According to MACE-MPA-0 (machine-learned potential), MgLaLuO4 (I4mm) has a volume per atom of 12.7 Å^3/atom.

In the lab, unstrained Ba2CaWO6 (I4/m) shows a band gap of 3.6 eV (powder, diffuse reflectance). At the PBE level, Ba2CaWO6 (I4/m) (+2.4% biaxial strain in the (110) plane) shows a calculated E_gap of 2.72 eV.

At the PBEsol+SOC level, InSe (Fm-3m) (on the lattice of InTe) shows a density of electronic states g(E) within roughly 0.2 eV on either side of the Fermi level of 0.653 states/eV per atom and a mean Fermi speed of 6.543 10⁵ m/s.

According to LDA, Pb2TiNbO6 (P4/mmm) has a volume per atom of 12.4 Å^3/atom.

At the RPBE level, Mg2CdZnO4 (R-3m) shows a volume per atom of 11.2 Å^3/atom.

According to PBE, Ti6Co3Al7 (Pmm2) has a net magnetization of 0.05 μB/atom.

According to PBE+U, Eu6Pd7Al16 (Fm-3m) has a net magnetization of 1.52 μB/atom.

At the rVV10 level, ScGe2SbTe5 (P3m1) shows a ΔHf of -0.40 eV atom⁻¹.

According to HSEsol, Mg3S2Se (P3m1) has a calculated minimum direct energy gap of 3.790 eV.

At the AM05 level, Co2Ni2SiGe3 (Pm) shows a density of electronic states g(E) within roughly 0.2 eV on either side of the Fermi level of 0.379 states/eV per atom.

At the PBE level, FeNi3B4 (Pm) (+3.6% shear strain between [010] and [001]) (remark: doubtful: it includes the strain energy of another functional's geometry) shows an E(ε) − E(0) of 5.541 meV per atom.

At the PBE+U level, Mn2BO3F (Pnma) shows a ΔHf of -2.56 eV atom⁻¹.

As measured, CrSe (P63/mmc) has a density of 6.1 g/cm³ (hexagonal, 298 K) and a = 3.68, c = 6.02 Å (NiAs type, given for 50-53.5 at% Se). According to PBEsol, CrSe (P63/mmc) (remark: not the ground state) has a ρ_calc of 6.436 g cm⁻³, a mean nearest-neighbour distance of 2.567 Å, an a-axis length of 3.675 Å, a c lattice constant of 5.778 Å and an average Se-site bond length (6 nearest neighbors) of 2.567 Å.

According to PBEsol, Fe3Pd4Pt (I4/mmm) has a net magnetization of 1.36 μB/atom.

At the PBEsol level, HfN (P63/mmc) (remark: doubtful) shows a mean nearest-neighbour distance of 2.256 Å and a c lattice constant of 5.400 Å.

According to PBEsol, a sheet of PbSnCl4 (+2% uniaxial strain along a shortest lattice vector) has an electron affinity χ of 4.37 eV.

At the r2SCAN level, MoCu5 (R-3c) shows a ρ_calc of 9.274 g cm⁻³, a mean nearest-neighbour distance of 2.553 Å, an a-axis length of 4.477 Å, a c lattice constant of 25.60 Å and an average Mo-site bond length (12 nearest neighbors) of 2.600 Å.

When unstrained GaP0.2As0.8 (alloy, F-43m) is measured, the band gap is 1.65 eV (300 K, direct, electroreflectance). At the PBE0 level, Ga5PAs4 (I-4) (+1.5% biaxial strain in the (001) plane) shows a calculated minimum direct energy gap of 1.675 eV.

According to PBEsol, Ga4AlAs5 (Imm2) (-1.5% uniaxial strain along [100]) has an a-axis length of 3.968 Å, a b lattice parameter of 20.12 Å, a c lattice constant of 5.721 Å, a ρ_calc of 4.947 g cm⁻³, a mean nearest-neighbour distance of 2.452 Å and a minimum first-shell distance around Ga of 2.453 Å.

According to SevenNet-l3i5+D3(BJ) (machine-learned potential), InGaO3 (R-3) (-2% biaxial strain in the (0001) plane) has a lowest zone-center optical phonon frequency (negative if imaginary) of 133.2 cm^-1.

According to PBEsol, Sc2GaAlO6 (P-6m2) (-3% biaxial strain in the (0001) plane, other dimensions held) has a directional harmonic mean hole mass ⟨1/mh*⟩⁻¹ of 1.134 mₑ.

Experiment gives YZn (Pm-3m) a volume of 22.56 Å³/atom (diffraction). According to PBEsol, B2 YZn (Pm-3m) has a volume per atom of 21.8 Å^3/atom.

At the HSE06 level, a sheet of VSe2 (+0.5% biaxial strain in its plane) (remark: not the ground state; doubtful) shows a net magnetization of 0.33 μB/atom.

At the GW (G₀W₀@PBEsol) level, Sc2AlN3 (P-3m1) shows a calculated minimum direct energy gap of 3.012 eV.